{"compound": "ZrS₂", "space_group": "P3̄m1, No. 164", "system": "same cell size and shape as TiS₂", "observed": "unstrained ZrS2 (1T trigonal, P-3m1): highest zone-centre phonon 334 cm⁻¹ (300 K, micro-Raman spectroscopy)", "method": "PBE+D3(BJ)", "remark": "without LO-TO splitting", "highest-frequency Γ mode without LO–TO splitting [cm⁻¹]": 382}
{"compound": "Ga2TeSe", "space_group": "R3m", "system": "-2% biaxial strain in the (0001) plane", "method": "SevenNet-0+D3(BJ) (machine-learned potential)", "remark": "without LO-TO splitting", "highest-frequency Γ mode without LO–TO splitting [cm⁻¹]": 284}